How well do first-principles methods describe Na2SrV4O12 (P4/nbm)?

Volume. Calculations give 15.42 Å³/atom with DFT-PBE, 14.9 Å³/atom with DFT-HSE06, 14.02 Å³/atom with PET-OMAD-S+D3(BJ) (machine-learned potential), 14.63 Å³/atom with DFT-PBEsol, 15.67 Å³/atom with MACE-MPA-0 (machine-learned potential) and 14.58 Å³/atom with DFT-r2SCAN. Measurements give 14.77 Å³/atom (diffraction).

Lattice constant a. Calculations give 10.55 Å with DFT-PBEsol. Experiment gives 10.634 Å (diffraction).

Lattice constant c. Calculations give 4.993 Å with DFT-PBEsol. Experiment gives 4.962 Å (diffraction) and 4.962 Å (powder diffraction).